DFT results

Task: estimate the r²SCAN result for AgZnAlTe₃ (Cm).
Answer: calculated band gap 1.12 eV

Task: estimate the SCAN result for RbRhTe2 (R3m).
Answer: calculated band gap 0.69 eV

As measured, MgO (NaCl type, Fm-3m) has a band gap of 8.0 eV.
Q: What does DD-r²SCANH give for MgO (P3m1)?
A: The calculated band gap is 7.25 eV.

Q: What does GGA-PBEsol give for BaCaZn2Al2 (P-3m1)?
A: The calculated band gap is 0.00 eV.

When ZrO2 (P21/c) is measured, the band gap is 5.5 eV.
Q: What does GLLB-SC give for monoclinic ZrO₂ (P2₁/c)?
A: The calculated band gap is 6.65 eV.

Q: What does HSEsol give for MgHg₄STe₄ (Imm2)?
A: The calculated band gap is 0.20 eV.

Task: estimate the GW (G0W0@PBEsol) result for sinoite (Si₂N₂O) ((100)-plane biaxial strain: +0.8%).
Answer: calculated band gap 7.03 eV

Q: What does HISS give for InGeGaSe3 (Fmm2)?
A: The calculated band gap is 0.00 eV.

Task: estimate the HSE result for Hf2Si3C4Ge (R3m) (at 6 GPa).
Answer: calculated band gap 0.00 eV

Task: estimate the HSE result for InGa4P2As3 (R3m) (at 4 GPa).
Answer: calculated band gap 1.72 eV

Q: What does B3LYP give for Mg2CdZnO4 (P4mm) (-1.5% biaxial strain in the (001) plane)?
A: The calculated band gap is 2.22 eV.

Q: What does HSE12 give for Au₂Ag₈InSb (C2/m) (external pressure of 5 GPa)?
A: The calculated band gap is 0.00 eV.

Task: estimate the r²SCAN result for LuScB2O6 (R-3) (+1% uniaxial strain along [0001], other dimensions held).
Answer: calculated band gap 4.99 eV

Task: estimate the PBE0 result for Ga₂Al₂P₃As (R3m).
Answer: calculated band gap 2.76 eV

In the lab, Cd0.2Zn0.8S (alloy, F-43m) shows a band gap of 3.25 eV (film, 190 nm, optical absorption).
Task: estimate the r²SCAN+D3(BJ) result for ordered Cd₀.₂Zn₀.₈S (R3m) ([0001]–[112̄0] shear strain: +5.4%).
Answer: calculated band gap 2.06 eV

Task: estimate the MS1 result for BeHF (I2₁2₁2₁).
Answer: calculated band gap 7.01 eV

Q: What does AM05 give for V₆PtAl (Pm3̄)?
A: The calculated band gap is 0.00 eV.

Task: estimate the HISS result for Mg₂HfTiO₆ (R3).
Answer: calculated band gap 6.31 eV

Q: What does GGA-PBEsol give for MgBePb2As4 (I-4)?
A: The calculated band gap is 0.00 eV.

Task: estimate the optPBE-vdW result for HgZnSSe (P3m1).
Answer: calculated band gap 0.00 eV

Task: estimate the HISS result for Co2PdPt5 (I4/mmm).
Answer: calculated band gap 0.00 eV

Measurements on unstrained TeO2 (α, P41212) find an optical gap of 3.75 eV.
Task: estimate the GGA-PBEsol result for γ-TeO₂ (P2₁2₁2₁) ([010]–[001] shear strain: +3%).
Answer: calculated band gap 2.90 eV

Task: estimate the HSE result for MnPtNi₄ (Cmmm).
Answer: calculated band gap 0.00 eV

Task: estimate the Hartree-Fock result for GeSi₅ (P3m1) ((0001)-plane biaxial strain: -2.25%).
Answer: calculated band gap 6.15 eV

Q: What does HSE give for Ta₂HfC₃ (Immm)?
A: The calculated band gap is 0.00 eV.

Task: estimate the rev-vdW-DF2 result for YRuZn₂ (I4/mmm).
Answer: calculated band gap 0.00 eV

Task: estimate the LDA (VWN) result for CrAs₂ (C2/m).
Answer: calculated band gap 0.00 eV

Q: What does M08-SO give for Na₃YP₂O₈ (C2/m)?
A: The calculated band gap is 9.38 eV.

Q: What does HSE give for BaTeSe₂ (P4mm) ((001)-plane biaxial strain: -2%)?
A: The calculated band gap is 0.00 eV.

When unstrained SrAl2O4 (P21) is measured, the optical gap is 6.5 eV (onset of fundamental absorption in VUV spectra).
Task: estimate the MVS result for β-SrAl₂O₄ (P6₃22) (keeping the BaAl₂O₄ lattice).
Answer: calculated band gap 4.33 eV

Task: estimate the optPBE-vdW result for Na₂YScSe₄ (P2/m).
Answer: calculated band gap 1.52 eV

Task: estimate the r²SCAN+SOC result for W₂HfSi₂C₅ (P3m1).
Answer: calculated band gap 0.00 eV